Computed values

Within PBEsol, TaWN₂ in No. 31 is found to have an E_form of -0.52 eV per atom.
Within r2SCAN, AgSbSe2S in Cmc21 is found to have an E_form of -0.06 eV per atom.
Within TPSS, NaRhO₂ in No. 227 (remark: doubtful: it includes the strain energy of another functional's geometry) is found to have an E_form of -1.16 eV per atom.
Within SevenNet-0 (machine-learned potential), Sr₂PbO₄ in No. 64 is found to have an E_form of -2.06 eV per atom. As measured, Sr2PbO4 (Pbam) has a formation enthalpy of -1565 kJ/mol (powder, 298.15 K, isoperibol solution calorimetry in 6M HCl).